{"formula": "ordered Hf₀.₅Ti₀.₅O", "sg": "R3̄m", "case": "P = 5 GPa", "xc": "PBE", "electronic density of states near the Fermi level (within about 0.2 eV) [states/eV per atom]": 0.610, "avg. Fermi velocity vF [10⁵ m/s]": 4.116}
{"formula": "ordered RbAuI₁.₅Cl₁.₅", "sg": "Fmm2", "xc": "PET-MAD-S 1.6+D3(BJ) (machine-learned potential)", "volume [Å³ per atom]": 33.9}
{"formula": "L12-ordered Fe₃Pt", "case": "P = 9 GPa", "xc": "PBE", "remark": "without LO-TO splitting", "top zone-centre optical mode [cm⁻¹]": 295}
{"formula": "ordered WSe₀.₂₅Te₁.₇₅", "sg": "P3m1", "case": "-3% strain along [11̄00], no Poisson relaxation", "xc": "revTPSS", "remark": "doubtful", "direction-averaged hole mass mh (harmonic mean) [m0]": 0.623}
{"formula": "WSnO₄", "sg": "Pnna", "case": "(010)-plane biaxial strain: +2.4%, cell clamped out of plane", "xc": "PBEsol", "remark": "doubtful", "direction-averaged hole mass mh (harmonic mean) [m0]": 2.840}
{"formula": "CoVO₄", "sg": "Cmmm", "case": "biaxial ε∥ = +1%, (010) plane", "xc": "RPBE", "electronic density of states near the Fermi level (within about 0.2 eV) [states/eV per atom]": 0.501}
{"formula": "Re₃S₄Cl", "sg": "P1̄", "case": "biaxial ε∥ = -1.5%, (001) plane", "xc": "PBE+D3(BJ)", "distance from rhenium to the furthest atom in its first coordination sphere [Å]": 2.657, "out-of-plane strain ε⊥ for the (001) orientation [%]": 1.261}
{"formula": "AgNiP2O7", "sg": "Cc", "xc": "PBE+U", "unit-cell parameter a [Å]": 16.51, "cell length b [Å]": 4.994, "c-axis lattice parameter [Å]": 8.702, "conventional unit cell angle β [°]": 121.6}
{"formula": "YSc₂Al₃N₆", "sg": "C2/m", "xc": "PET-OMAD-S (machine-learned potential)", "lowest q = 0 optical phonon frequency ν_opt (minus sign if imaginary) [cm⁻¹]": -196.0}
{"formula": "ZrWC2", "sg": "P4/mmm", "xc": "PET-OMat-S (machine-learned potential)", "formation energy [eV per atom]": -0.34}
{"formula": "ScInGa₂O₆", "sg": "R3", "xc": "PBEsol", "unit-cell parameter a [Å]": 5.212, "c-axis lattice parameter [Å]": 13.76, "crystallographic density Dx [g/cm3]": 6.080, "⟨dNN⟩ [Å]": 1.967}
{"formula": "TeMoO₆", "case": "2D sheet", "xc": "PBEsol", "⟨dNN⟩ [Å]": 1.820, "vertical distance between the top and bottom atoms [Å]": 6.373, "unit-cell parameter a [Å]": 3.746, "cell length b [Å]": 3.801, "⟨dNN⟩ (Te site, 5-fold coordination) [Å]": 1.934}
{"formula": "HfTa₂NbC₄", "sg": "Pmm2", "xc": "PBEsol", "volume [Å³ per atom]": 11.2}
{"formula": "Li₂Ni₃GaO₆", "sg": "C2", "xc": "PBE+U", "largest local magnetic moment (spin contribution) [μB]": 1.750}
{"formula": "InI (indium(I) iodide)", "sg": "Cmcm", "xc": "PBE", "volume [Å³ per atom]": 38.8, "experiment": "volume 37.35 Å³/atom (diffraction)"}
{"formula": "PdPt₂Se₃", "sg": "Cmc2₁", "xc": "PBE", "formation energy [eV per atom]": -0.15}
{"formula": "ordered Cd₀.₅Zn₀.₅S", "sg": "R3m", "xc": "MACE-MPA-0 (machine-learned potential)", "lowest q = 0 optical phonon frequency ν_opt (minus sign if imaginary) [cm⁻¹]": 55.54}
{"formula": "InB₅N₆", "sg": "P6̄m2", "xc": "PET-OMat-S (machine-learned potential)", "remark": "doubtful: it includes the strain energy of another functional's geometry", "formation energy [eV per atom]": 0.39}
{"formula": "VPtTe₄", "sg": "P2/m", "xc": "PBEsol", "unit-cell parameter a [Å]": 5.676, "cell length b [Å]": 3.824, "c-axis lattice parameter [Å]": 6.841, "crystallographic density Dx [g/cm3]": 8.460, "⟨dNN⟩ [Å]": 2.682, "conventional unit cell angle β [°]": 91.02}
{"formula": "Sn3SSe5", "case": "sheet", "xc": "PBE", "remark": "doubtful", "E_vac − E_CBM [eV]": 5.28}
{"formula": "ordered MoS₁.₂₅Se₀.₇₅", "sg": "Pm", "case": "(001)-plane biaxial strain: +1.6%, cell clamped out of plane", "xc": "GFN1-xTB (tight binding)", "CBM effective mass [m0]": 0.81}
{"formula": "ZrSe₃ (zirconium triselenide)", "sg": "P2₁/m", "xc": "r²SCAN+rVV10", "volume [Å³ per atom]": 24.1, "experiment": "volume 23.89 Å³/atom (diffraction)"}
{"formula": "Sc₂Ti₂O₇", "sg": "Fd3̄m", "xc": "PBEsol", "remark": "doubtful", "direction-averaged hole mass mh (harmonic mean) [m0]": 1.038}
{"formula": "SnSSe", "case": "2D sheet", "xc": "PBEsol", "unit-cell parameter a [Å]": 3.725, "⟨dNN⟩ [Å]": 2.626, "vertical distance between the top and bottom atoms [Å]": 3.062}
{"formula": "MgSiSb₂", "sg": "R3̄m", "xc": "PBE", "formation energy [eV per atom]": 0.07}
{"formula": "Ir5Rh5Ni2B3", "sg": "Pmma", "xc": "PBE", "unit-cell parameter a [Å]": 11.67, "cell length b [Å]": 2.743, "c-axis lattice parameter [Å]": 11.49}
{"formula": "ordered In₀.₅Ga₁.₅O₃", "sg": "R3", "case": "biaxial ε∥ = -1.6%, (0001) plane", "xc": "PBEsol", "out-of-plane strain ε⊥ for the (0001) orientation [%]": 1.350}
{"formula": "BaO₂ (barium peroxide)", "sg": "Pnma", "case": "P = 1.5 GPa", "xc": "PET-MAD-S 1.6 (machine-learned potential)", "volume [Å³ per atom]": 16.2, "experiment": "BaO2 (I4/mmm) at ambient pressure: volume 16.33 Å³/atom (diffraction)"}
{"formula": "YAl₂N₃", "sg": "C2/c", "xc": "HSEsol", "calculated energy band gap [eV]": 2.60}
{"formula": "Y₂CoSn₈", "sg": "P4/mmm", "xc": "PBE", "formation energy [eV per atom]": -0.29}
{"formula": "H₂CdO₂", "sg": "Cm", "xc": "PBE+D3(BJ)", "Hill shear modulus [GPa]": 20.46, "modulus of elasticity (Hill average) [GPa]": 55.47, "E − E(P3̄m1) [meV per atom]": -11.73}
{"formula": "Ta₃Ru₅B₂", "sg": "P4/mbm", "case": "-1.2% strain applied along the [110] axis", "xc": "r2SCAN", "electronic density of states near the Fermi level (within about 0.4 eV) [states/eV per atom]": 0.211}